DFT results

r2SCAN+U run on barium calcium iron oxide (BaCaFe4O8) in P-31m finished: formation energy = -2.2 eV/atom
r2SCAN+U run on layered Li2MnO3 finished: formation energy = -2.2 eV/atom; vs measured: formation enthalpy = -1230 kJ/mol (powder, quoted experimental value)
r2SCAN+rVV10 run on Na2Hf(OH)6 in R-3 finished: formation energy = -1.8 eV/atom
r2SCAN+U run on lanthanum magnesium cobalt oxide (La2MgCoO6) in R-3 finished: formation energy = -2.9 eV/atom